r2SCAN run on hexagonal intermetallic LaRhHg (space group No. 189) finished: shear modulus = 17 GPa, Young's modulus = 47.6 GPa
r2SCAN+U+rVV10 run on tetragonal Ra₈Y₄CuW₃O₂₄ (space group No. 139) finished: shear modulus = 75 GPa, Young's modulus = 190 GPa
r2SCAN run on tetragonal lanthanum cobalt silicide (LaCo₉Si₄) (space group No. 140) finished: shear modulus = 78 GPa, Young's modulus = 207 GPa
r2SCAN+U run on monoclinic NdFeGe₂O₇ (space group No. 14) finished: shear modulus = 58 GPa, Young's modulus = 153 GPa
r2SCAN run on AlNb3O9 (space group C2/c) finished: shear modulus = 20 GPa, Young's modulus = 46 GPa
r2SCAN run on tetragonal intermetallic Mn₂RhPb (space group No. 119) finished: shear modulus = 44 GPa, Young's modulus = 117 GPa
r2SCAN run on tetragonal Cu₂BeGeS₄ (space group No. 82) finished: shear modulus = 45 GPa, Young's modulus = 117 GPa
r2SCAN run on trigonal magnesium indium germanide (MgIn₂Ge₂) (space group No. 164) finished: shear modulus = 16 GPa, Young's modulus = 43 GPa
r2SCAN run on monoclinic calcium thiocyanate (space group No. 15) finished: shear modulus = 19 GPa, Young's modulus = 47 GPa
r2SCAN+rVV10 run on antifluorite dilithium telluride finished: shear modulus = 20 GPa, Young's modulus = 49 GPa
r2SCAN run on Ti2SnC MAX phase (space group P63/mmc) finished: shear modulus = 100 GPa, Young's modulus = 245 GPa [measured: shear modulus 83.9 GPa, Young's modulus 207.4 GPa]
r2SCAN run on tetragonal zinc beryllium telluride (ZnBeTe₂) (space group No. 115) finished: shear modulus = 32 GPa, Young's modulus = 81 GPa
r2SCAN run on orthorhombic hafnium nickel arsenide (Hf₃Ni₄As₄) (space group No. 71) finished: shear modulus = 64 GPa, Young's modulus = 169 GPa
r2SCAN+U run on monoclinic strontium ruthenium oxide (Sr₂Ru₃O₈) (space group No. 12) finished: shear modulus = 29 GPa, Young's modulus = 80 GPa
r2SCAN run on tetragonal copper magnesium tin sulfide (space group No. 121) finished: shear modulus = 26 GPa, Young's modulus = 71 GPa
r2SCAN run on orthorhombic intermetallic La₃Mg₄Sn₄ (space group No. 71), spin-restricted finished: shear modulus = 23.3 GPa, Young's modulus = 60.6 GPa